Simulation summary

According to DFT (PBEsol), B2 AlFe has a density of states within about 0.2 eV of the Fermi level of 1.111 states/eV per atom, a mean Fermi velocity of 3.108 10⁵ m/s, a spin polarisation near the Fermi level of -74.70 % and a largest spin moment on one atom of 0.727 μB. When it is measured, the ordered moment is 0 μB (for Fe).
According to HSE06 hybrid DFT, tetragonal Al$_{4}$Ni$_{3}$Fe (No. 123) (+1.2% biaxial strain in the (100) plane) has a density of states within about 0.2 eV of the Fermi level of 0.252 states/eV per atom, an energy relative to the unstrained cell of 3.050 meV/atom and a mean in-plane stress, positive in tension of 3.289 GPa.